At the r2SCAN+U level, NaNi3O6 (Cm) shows a largest atomic moment of 0.91 μB, a magnetisation of 0.10 T and a lead of parallel spins over the best other order of 0.0 meV per magnetic atom. At the r2SCAN meta-GGA level, Na2Dy2O(PO4)2 (I-42m) shows a formation energy of -2.92 eV per atom. Experimentally, BaAl2Te4 (P4/nbm) has a volume of 34.77 Å³/atom (diffraction). At the r2SCAN meta-GGA level, BaAl2Te4 (P4/nbm) shows a volume of 36.0 Å³ per atom. At the HSE06 hybrid DFT level, KSc2InS4 (P2/m) shows a calculated least direct gap of 1.60 eV. At the HSE06 hybrid DFT level, Rb2NaRhBr6 (P-3m1) shows a calculated least direct gap of 3.00 eV. According to DFT (PBE), Ca2PtO4 (Pbam) has a net magnetic moment of 0.00 μB per atom. At the HSE06 hybrid DFT level, RbDySe2 (R-3m) (remark: 4f levels left out) shows a calculated band gap of 2.73 eV. According to r2SCAN+rVV10, CuAlP2Se6 (P-31c) has a formation energy of -0.36 eV per atom. According to r2SCAN+rVV10, RbAgCuF5 (C2/c) has a net magnetic moment of 0.00 μB per atom. According to r2SCAN+U, Rb2CrF5 (P4/mmm) has a net magnetic moment of 0.00 μB per atom. According to DFT (PBE), Ta2WOs (F-43m) has a density of 18.53 g/cm³, a cohesive energy of 8.38 eV/atom and a states at Fermi level of 0.76 per eV per atom. According to r2SCAN meta-GGA, HfVSi (Pnma) has a net magnetic moment of 0.00 μB per atom. When AgScSe2 (orthorhombic, AgErSe2 type, P212121) is measured, the density is 5.33 g/cm³ (X-ray density). At the r2SCAN+rVV10 level, AgScSe2 (C2) shows a density of 5.91 g/cm³, an energy above competing phases of 20 meV/atom and a cohesive energy of 4.46 eV/atom. At the PBE0 level, CsGaF4 (P4/mmm) shows a volume of 16.6 Å³ per atom. At the HSE06 hybrid DFT level, KTlSe2 (R-3m) shows a calculated band gap of 0.87 eV. According to r2SCAN meta-GGA, LiLuOF2 (Pbcm) has a calculated least direct gap of 5.55 eV.